DFT results

| Formula | Space group | experiment | Method | V/N [Å³ per atom] |
|---|---|---|---|---|
| C15 Zn2Hf | No. 227 | volume 16.34 Å³/atom (diffraction) | MACE-MPA-0 (machine-learned potential) | 16.4 |